1. IrNb₃(PO₄)₆ (R3): r2SCAN calculated band gap Eg 1.31 eV
2. FePt₂Cu (R3̄m): r2SCAN calculated band gap Eg 0.00 eV
3. Mn₂RhS₄ (C2/m): HSE06 calculated band gap Eg 0.00 eV
4. Cu₂ZrTeSeS (C2/m): HSE06 calculated band gap Eg 0.73 eV
5. Li₂Mn₃PuS₆ (C2/m): r2SCAN calculated band gap Eg 0.30 eV
6. SrCdP4O12 (P21/c): r2SCAN calculated band gap Eg 5.41 eV
7. Ni₃Pd (I4/mmm): HSE06 calculated band gap Eg 0.00 eV
8. RbPaN₂ (R3̄m): r2SCAN calculated band gap Eg 2.01 eV
9. PbRuF₅ (C2/c): HSE06 calculated band gap Eg 2.68 eV
10. LaAl(BO₃)₂ (R3̄): HSE06 calculated band gap Eg 7.09 eV
11. VMnFeGe (F4̄3m): HSE06 calculated band gap Eg 0.81 eV
12. Ba2PdCu3 (Fmmm): r2SCAN calculated band gap Eg 0.00 eV
13. PrDyO₂(OH)₂ (Pm): HSE06 (remark: 4f levels left out) calculated band gap Eg 5.37 eV
14. C₈H₅Mn₂NO₈ (P1̄): HSE06 calculated band gap Eg 2.29 eV
15. Na₁₀CaSi₁₂ (I4̄3m): HSE06 calculated band gap Eg 1.37 eV
16. MnGa2S4 (P-42m): HSE06 calculated band gap Eg 2.66 eV [lab value: MnGa2S4 (I-4): band gap = 3.75 eV (single crystal, along c, spectroscopic ellipsometry)]